Within PET-OMat-S (machine-learned potential), triclinic ordered Zn₀.₇₅Cd₀.₂₅S₀.₂₅Se₀.₅Te₀.₂₅ (P1, No. 1) is found to have a volume per atom of 25.6 Å³ per atom. tetragonal HfVGa (P4/nmm, No. 129) was studied in HSE06 hybrid DFT, where its volume per atom equals 16.8 Å³ per atom. Within PET-OMat-S (machine-learned potential), cubic Ce₃CoSn (Pm-3m, No. 221) is found to have a volume per atom of 27.0 Å³ per atom. orthorhombic NiPt₃Co₄ (C222, No. 21) was studied in HSE06 hybrid DFT (remark: doubtful: the cell isn't fully relaxed), where its volume per atom equals 13.6 Å³ per atom. tetragonal SrZrAg₂ (P4/mmm, No. 123) was studied in r2SCAN meta-GGA, where its volume per atom equals 24.2 Å³ per atom. Within MACE-MPA-0 (machine-learned potential), orthorhombic BaCdCu₂O₄ (Cmmm, No. 65) is found to have a volume per atom of 16.8 Å³ per atom. Within HSE06 hybrid DFT, tetragonal PtCuZn (I4mm, No. 107) is found to have a volume per atom of 13.5 Å³ per atom. Within PET-OMAD-S (machine-learned potential), wurtzite CdS ([1-100] axis strained uniaxially by -1.5%) is found to have a volume per atom of 24.6 Å³ per atom. Experimentally, unstrained CdS (P63mc) has a volume of 25.12 Å³/atom (diffraction). SnGe2 (P-3m1) was studied in GFN1-xTB (tight binding), where its volume per atom equals 27.0 Å³ per atom. Within rVV10, monoclinic Sn₃Ge₃Se₂Te₄ (Cm, No. 8) (at 1.5 gigapascals) is found to have a volume per atom of 28.9 Å³ per atom. Within optPBE-vdW, Zr2Zn2GaGe (P-6m2) is found to have a volume per atom of 17.5 Å³ per atom. triclinic AgTeO (P1, No. 1) (-2% isotropic strain within the (001) plane) was studied in r2SCAN-L, where its volume per atom equals 20.3 Å³ per atom. Within HSE06 hybrid DFT, orthorhombic YPd (Cmcm, No. 63) ([010] axis strained uniaxially by +2.4%) is found to have a volume per atom of 22.6 Å³ per atom. cubic LiHfRhGe (F-43m, No. 216) was studied in DFT (PBEsol), where its volume per atom equals 14.5 Å³ per atom. Within MS-PBEl, anti-CdI2-type Ta₂C is found to have a volume per atom of 13.7 Å³ per atom. Measurements on it find a volume of 13.77 Å³/atom (293 K, diffraction). Within HSE06 hybrid DFT, CaMg2Al2 (I4/mmm) is found to have a volume per atom of 24.2 Å³ per atom. Within PET-OMat-S (machine-learned potential), tetragonal BaGa₄Al₃ (P4/mmm, No. 123) is found to have a volume per atom of 22.2 Å³ per atom. Within MS-B86bl, trigonal CV₂ (P-3m1, No. 164) ([11-20] axis strained uniaxially by -1.2%) is found to have a volume per atom of 10.7 Å³ per atom. In experiments on unstrained CV2 (Pbcn), the volume is 10.99 Å³/atom (diffraction). trigonal ordered Ba₀.₅Sr₀.₅Al₂O₄ (P-31m, No. 162) was studied in r2SCAN meta-GGA, where its volume per atom equals 13.6 Å³ per atom. NaCdIrH6 (F-43m) was studied in MACE-MPA-0 (machine-learned potential), where its volume per atom equals 9.5 Å³ per atom. rhombohedral ordered BiSbS₁.₅Te₁.₅ (R-3m, No. 166) was studied in rVV10, where its volume per atom equals 30.2 Å³ per atom. Within DFT-LDA, monoclinic KSiH₃ (P2₁/m, No. 11) is found to have a volume per atom of 13.9 Å³ per atom. As measured, KSiH3 (Pnma) has a volume of 16.26 Å³/atom (diffraction). Ruddlesden-Popper Ba2ZrO4 (I4/mmm) (-1% uniaxial strain along [100]) was studied in PET-MAD-S 1.6 (machine-learned potential), where its volume per atom equals 16.8 Å³ per atom. Measurements on unstrained Ba2ZrO4 (I4/mmm) find a volume of 17.16 Å³/atom (diffraction). beta-Bi₂Ti₄O₁₁ (+2% isotropic strain within the (001) plane) was studied in DFT (PBEsol), where its volume per atom equals 12.3 Å³ per atom. When unstrained Bi2Ti4O11 (C2/m) is measured, the volume is 12.24 Å³/atom (diffraction).